Simulation summary

| compound | measured | method | average volume per atom [Å3/atom] |
|---|---|---|---|
| B-vanadium pentoxide | V2O5 (Pmmn): volume 12.80 Å³/atom (292 K, diffraction) | BEEF-vdW | 10.8 |